| Compound | Space group | System | lab value | Theory | Remark | Result |
|---|---|---|---|---|---|---|
| spinel Ni3S4 | - | - | - | optB88-vdW | - | spin moment per Ni atom 0.00 Bohr magnetons |
| Ba3Gd2P4S16 | Pbcn | - | - | RPBE | in its own antiferromagnetic order | net magnetization 0.00 μB per atom |
| cubic SrTiO3 | Pm-3m | - | a = 3.905 Å (cubic perovskite, single crystal, XRD) | RPBE | - | a-axis length 3.972 Å |
| Heusler Ni2MnSn | Fm-3m | - | - | optB88-vdW | - | spin moment per Ni atom 0.22 Bohr magnetons; spin moment per Mn atom 3.52 Bohr magnetons |
| Y3Fe5O12 | Ia-3d | - | formation enthalpy -4980 kJ/mol (cubic garnet, powder, 298 K, oxide melt drop solution calorimetry) | vdW-DF2 | - | formation energy per atom -2.51 eV per atom |
| ferruccite (NaBF4) | Cmcm | - | - | hybrid DFT (HSE06) | - | calculated Eg^dir 10.48 eV |
| Na2Ti6O13 | C2/m | - | - | vdW-DF-cx | - | a-axis length 15.094 Å; lattice parameter b 3.738 Å; lattice parameter c 9.178 Å; β angle 98.94 deg |
| half-Heusler ZrNiSn | F-43m | - | - | DFT (r2SCAN) | - | formation energy per atom -0.75 eV per atom |
| K2WO4 | C2/m | - | formation enthalpy -1582 kJ/mol (298.15 K, assessed thermochemical value) | RPBE | - | formation energy per atom -2.15 eV per atom |
| Ba2ZnWO6 | Fm-3m | - | a = 8.118 Å (powder XRD) | DFT-PBE | - | a-axis length 8.198 Å |
| chalcopyrite ZnGeP2 | I-42d | - | - | hybrid DFT (HSE06) | - | C33 133 GPa; C44 68.8 GPa; C66 67.0 GPa |
| K2Mo2O7 | P-1 | - | - | B3LYP | - | formation energy per atom -2.26 eV per atom |
| rock-salt SrO | Fm-3m | on the r2SCAN structure | smallest direct gap 5.79 eV (at X, at an unstated temperature, by optical measurements, on a single crystal) | G0W0@r2SCAN | - | calculated Eg^dir 5.74 eV |
| Ca2Mg5Si8O22(OH)2 | C2/m | - | - | HSE06+D3 | - | a-axis length 9.743 Å; lattice parameter b 17.914 Å; lattice parameter c 5.242 Å; β angle 104.90 deg |
| Fe2VSn | Fm-3m | - | volume 13.23 Å³/atom (diffraction) | DFT-PBEsol | - | average volume per atom 13.0 Å^3/atom |
| MoPt2-type VPt2 | Immm | - | - | PBE+D3 | - | net magnetization 0.00 μB per atom |
| goslarite (ZnSO4·7H2O) | - | - | - | PBE0 | - | C33 34.0 GPa; C44 11.4 GPa; C66 18.5 GPa |
| CsOH | Cmc21 | - | - | PBE+D3 | - | a-axis length 4.377 Å; lattice parameter b 11.434 Å; lattice parameter c 4.459 Å |
| Ir2S3 | Pbcn | - | - | hybrid DFT (HSE06) | - | calculated Eg 1.83 eV |
| Ca3Al2Si3O12 | Ia-3d | - | a = 11.853 Å (348 K, diffraction) | r2SCAN+rVV10 | - | a-axis length 11.816 Å |
| CsYTe3O8 | R-3 | structure relaxed at the r²SCAN level | - | HSE06 with spin-orbit coupling | - | calculated Eg^dir 4.70 eV |
| spinel CdCr2Se4 | Fd-3m | - | Debye temperature 360 K (spinel, 90 K) | MS2 | - | sound velocity, longitudinal 4.46 km s⁻¹; shear wave velocity 2.25 km s⁻¹; θ_Debye 264 K |
| LBO (LiB3O5) | - | structure relaxed at the r²SCAN level | band gap 7.75 eV (298 K, direct) | evGW0 | - | calculated Eg 10.36 eV |
| LaOs4Sb12 | Im-3 | - | - | r2SCAN+rVV10 | - | formation energy per atom -0.26 eV per atom |